DFT results

## MgTa4VO12 in P1
r²SCAN+U results
remark: without scattering by spins
lattice thermal conductivity along the a axis at room temperature from the Boltzmann transport equation with r2SCAN+U: 8.39 W/m·K
κ_lat,b (300 K, BTE, r²SCAN+U): 9.59 W/m·K
c-axis lattice thermal conductivity at room temperature from the Boltzmann transport equation with r2SCAN+U: 6.54 W/m·K
lattice thermal conductivity along the most conductive direction at room temperature (BTE, r2SCAN+U): 9.71 W/m·K
orientation-averaged κph at room temperature with all elements monoisotopic (Boltzmann transport, r2SCAN with a Hubbard U correction): 8.16 W/m·K

## Hf2InN in P63/mmc, (10-11) surface
r2SCAN results
γ_surf: 1.6 J m⁻²

## MgCdGe2As4 in I-4
HSE06 results
calculated Eg (direct): 1.11 eV

## Al2VO5 in C2/c, temperature: 300, grain: 50
Boltzmann equation in r²SCAN+U results
remark: without scattering by spins
r2SCAN+U BTE lattice thermal conductivity κ_lat at room temperature, averaged over x, y and z: 14.30 W/m·K
lattice thermal conductivity along the least conductive direction at room temperature (BTE, r2SCAN+U): 13.28 W/m·K
lattice thermal conductivity anisotropy κ_max/κ_min at room temperature (r2SCAN+U, BTE): 1.19
average lattice thermal conductivity at room temperature for a grain size of 50 nm (r2SCAN+U): 7.5 W/m·K

## chalcopyrite AgAlS2
HSE06 results
volume per atom: 21 Å^3/atom
observed: volume 20.80 Å³/atom (diffraction)

## CeSn3 in Pm-3m
r2SCAN results
remark: the magnetic order is undecided
maximum on-site magnetic moment: 0.94 Bohr magnetons
magnetic polarization J: 0.11 T
magnitude of the spin polarization at the Fermi level: 10 %
energetic preference for ferromagnetism over the lowest-lying alternative ordering: 1 meV per magnetic atom

## AgTaWO6 in R3
Meep, on r²SCAN+rVV10 with the gap of HSE06 results
metalens zone efficiency at 633 nm: 51.3 %

## Hf3Zn3N in Fd-3m
r2SCAN results
ρ_calc: 11.63 g/cm3
energy relative to the most stable decomposition products: -33 meV atom⁻¹
cohesive energy (E_coh): 4.84 eV atom⁻¹
N(EF): 0.46 per eV per atom

## (311)-oriented fluorite-type NiSi2 surface, non-spin-polarized
PBEsol results
γ_surf: 1.5 J m⁻²

## Mg2Ge3O8 in P63mc
HSE06 results
total magnetic moment per atom: 0.0 μB per atom

## (010)-oriented Tm2CdIn5 surface in Pbam
r2SCAN results
γ_surf: 0.9 J m⁻²

## HfTa3Si2 in Fmm2
r2SCAN results
total magnetic moment per atom: 0.0 μB per atom